{"formula": "AlCu2GaS4", "sg": "I-4", "case": "superlattice with 1/1 periodicity", "xc": "r2SCANh", "median energy of the optical transitions [eV]": 7.050}
{"formula": "PdPtV", "sg": "Pmmn", "case": "superlattice with 2/2 periodicity", "xc": "r2SCAN meta-GGA", "density [g/cm³]": 13.68, "mean distance to the nearest neighbour [Å]": 2.663, "lattice constant a [Å]": 2.721, "lattice constant b [Å]": 8.322, "lattice constant c [Å]": 7.560, "mean distance from Pt to its 12 nearest neighbours [Å]": 2.726}
{"formula": "BCW", "sg": "P2/m", "case": "superlattice with 1/1 periodicity", "xc": "DFT (PBEsol)", "volume [Å³ per atom]": 8.8}
{"formula": "O2Ti-II", "xc": "r2SCAN meta-GGA", "volume [Å³ per atom]": 10.3, "expt.": "O2Ti (P42/mnm): volume = 10.39 Å³/atom (300 K, diffraction)"}
{"formula": "zinc-blende NSc", "xc": "r2SCAN meta-GGA", "bulk modulus [GPa]": 148, "expt.": "NSc (Fm-3m): bulk modulus = 221 GPa (powder, synchrotron XRD in a diamond anvil cell to 53.9 GPa)"}
{"formula": "Nb4Co4InGa", "sg": "P4/m", "case": "1 + 1 superlattice", "xc": "MACE-MPA-0 (machine-learned potential)", "energy of formation [eV per atom]": -0.19}
{"formula": "LaNOSr", "sg": "R3m", "xc": "LC-ωPBE", "calculated band gap [eV]": 7.73}
{"formula": "MoW", "sg": "P4/mmm", "case": "superlattice with 3/3 periodicity", "xc": "DFT (PBEsol)", "bulk modulus [GPa]": 303}
{"formula": "Rh3Ni", "sg": "Pm-3m", "xc": "DFT (PBEsol)", "remark": "doubtful", "density of states within about 0.4 eV of the Fermi level [states/eV per atom]": 1.485, "largest spin moment on one atom [μB]": 0.784}
{"formula": "MnTe", "sg": "Fm-3m", "xc": "TM", "remark": "not the ground state", "energy of formation [eV per atom]": -0.08, "expt.": "MnTe (P63/mmc): formation enthalpy = -108.7 kJ/mol, or -0.5633 eV/atom (powder, 298 K, EMF with liquid electrolyte)"}
{"formula": "Co4CuMnSn2", "sg": "P4/mmm", "case": "superlattice with 1/1 periodicity", "xc": "HSE06 hybrid DFT", "remark": "doubtful: it relaxed to a cell whose proportions differ from the given one's by over 8%", "calculated band gap [eV]": 0.00}
{"formula": "CoIrW2", "sg": "Pmma", "case": "superlattice with 1/1 periodicity", "xc": "DFT (PBEsol)", "calculated band gap [eV]": 0.00}